Compound; Symmetry; System; Method; Remark; Result; experimental value
PdHfH; #63; -; r²SCAN; -; volume 12.7 Å³/atom; -
Ga4Co8Fe3Sc; #166; -; r²SCAN; -; volume 11.8 Å³/atom; -
Al2Sr2O5; #46; -; r²SCAN; -; calculated band gap 3.57 eV; -
Sn3Zr5O; #193; -; r²SCAN; -; bulk modulus 130 GPa; -
PtTi3N; #221; -; the RPA on formation and cohesion (on r2SCAN's orbitals); from hcp Ti; formation energy by the RPA -1.22 eV per atom; -
Li2Ti6O13; C2/m; -; r²SCAN; -; volume 12.4 Å³/atom; volume = 12.32 Å³/atom (diffraction)
sphalerite (zinc(II) sulfide); -; -; AFQMC on cohesion (against r2SCAN); -; correction by AFQMC to the cohesive energy 0.02 eV per atom; -
Rb3Mg2H7; I4/mmm; -; r²SCAN; -; mass that the first step gives off as H2 0.32 %; -
CsLiCd3O4; Cm; (10-1) surface; r²SCAN; -; surface energy 0.57 J/m2; -
GaCuMn; #194; (11-24) facet; r²SCAN; -; work function 4.32 eV; -
Mg2ZnN2; I4/mmm; -; r²SCAN; -; magnetic moment 0.00 μB/atom; -
molybdenum tris(metaphosphate); #9; -; r2SCAN+U; the magnetic order is undecided; magnetic moment 0.00 μB/atom; -